In experiments on unstrained Ba2LaO6Ru (P-1), the ordered moment is 1.96 μB (powder, for Ru, neutron diffraction). rhombohedral Ba$_2$LaO$_6$Ru [#148] (+3% uniaxial strain along [0001], other dimensions held) was studied in hybrid DFT (HSE06), where its largest spin moment on one atom equals 2.206 μB and its uniaxial stress, positive in tension equals 4.502 GPa.
trigonal BaIrO$_6$Pt [#149] (-0.5% biaxial strain in the (0001) plane) was studied in r²SCAN+rVV10, where its largest spin moment on one atom equals 1.376 μB.
Within HSE06+D3(BJ), rhombohedral CeHI$_2$ [#160] is found to have a largest spin moment on one atom of 0.980 μB.
trigonal BaF$_6$InV [#156] (spins 120° spiral) was studied in DFT (LDA), where its largest spin moment on one atom equals 1.798 μB and its energy relative to the parallel start equals 6.631 meV per V atom.
CeCdPO [R-3m] was studied in DFT-PBEsol, where its largest spin moment on one atom equals 0.836 μB.
In experiments on RbMnCl3 (phase not stated), the ordered moment is 3.9 μB (for Mn, 4.2 K, from (100)+(003)+(101) magnetic lines, neutron diffraction). Within hybrid DFT (HSE06), RbMnCl3 [Pm-3m] is found to have a largest spin moment on one atom of 4.537 μB.
monoclinic F$_3$NiO [#12] (-2.4% uniaxial strain along [010], other dimensions held) was studied in hybrid DFT (HSE06) (remark: doubtful: the run may have ended in a false, metastable or unconverged electronic or spin state), where its largest spin moment on one atom equals 1.176 μB.
Within hybrid DFT (HSE06), Eu2H3I [P-3m1] is found to have a largest spin moment on one atom of 6.830 μB.
Within DFT-PBEsol, Mn2RuC6N6 [P-31m] is found to have a largest spin moment on one atom of 4.310 μB.
tetragonal Fe$_6$Ni$_2$PdPt [#99] (-4.5% biaxial strain in the (001) plane) was studied in HISS, where its largest spin moment on one atom equals 3.302 μB.
Within TM, orthorhombic Br$_2$Cr$_2$OS [#59] (at 0.5 GPa) is found to have a largest spin moment on one atom of 2.979 μB.
SrCrF6 [R-3m] was studied in rSCAN, where its largest spin moment on one atom equals 2.024 μB.
In experiments on unstrained Fe (γ (fcc)), the ordered moment is 0.7 μB (for Fe, precipitates in fcc copper, 1.5-4.6 K, neutron diffraction). cubic iron (Fe) [#225] (+0.5% uniaxial strain along [111]) was studied in DFT-PBEsol (remark: doubtful), where its largest spin moment on one atom equals 0.422 μB.
monoclinic CaCoO$_8$S$_2$ [#12] (+0.5% uniaxial strain along [100]) was studied in hybrid DFT (HSE06), where its largest spin moment on one atom equals 2.771 μB, its energy relative to the unstrained cell equals 0.007 meV/atom and its uniaxial stress, positive in tension equals 0.389 GPa.
Within WC, hexagonal thallium cobalt trichloride (TlCoCl$_3$) [#194] (spins up-up-down-down) is found to have a largest spin moment on one atom of 2.379 μB and an energy relative to the parallel start of 29.41 meV per Co atom.
Within hybrid DFT (HSE06), trigonal F$_6$Mn$_2$Pb [#162] (spins ferromagnetic) is found to have a largest spin moment on one atom of 4.642 μB.
monoclinic BiBr$_6$Cr [#5] was studied in optB88-vdW+U, where its largest spin moment on one atom equals 3.105 μB.
Within OFR2, Ba2MnGa2O6 [R-3m] is found to have a largest spin moment on one atom of 2.812 μB.
trigonal F$_6$InVZn [#149] (spins ferromagnetic) was studied in DFT (LDA), where its largest spin moment on one atom equals 1.838 μB.
Within hybrid DFT (HSE06), KTlInTiCl6 [R3] is found to have a largest spin moment on one atom of 0.880 μB.
monoclinic C$_2$N$_2$NiSSe [#8] (spins up-up-down) was studied in LDA+U, where its largest spin moment on one atom equals 1.379 μB.
Within hybrid DFT (HSE06), monoclinic Cl$_6$MnRu [#12] is found to have a largest spin moment on one atom of 4.541 μB.
monoclinic CoRh$_5$ [#10] (spins up-up-down) was studied in MS-B86bl, where its largest spin moment on one atom equals 1.943 μB and its energy relative to the parallel start equals -11.01 meV per Co atom.
In experiments on MnO2 (P42/mnm), the ordered moment is 2.34 μB (for Mn). Within DFT (r2SCAN), beta-MnO2 [P42/mnm] is found to have a largest spin moment on one atom of 2.376 μB.